Computed values

Q: What does LDA give for cerium (Ce) (space group Fm-3m) (relaxed from C2/m)?
A: The atomic volume is 22.9 Å³/atom.
In experiments on Ce (P63/mmc), the volume is 34.38 Å³/atom (diffraction).

Task: estimate the PBEsol result for hcp niobium.
Answer: atomic volume 18.0 Å³/atom
As measured, Nb (Im-3m) has a volume of 18.07 Å³/atom (diffraction).

Task: estimate the PET-MAD-S 1.6 (machine-learned potential) result for CdMg5Te6 (space group C2) (uniaxial [010] strain of +1%).
Answer: atomic volume 27.3 Å³/atom

Task: estimate the PBEsol result for Hg4ZnSeTe4 (space group R3m).
Answer: atomic volume 32.2 Å³/atom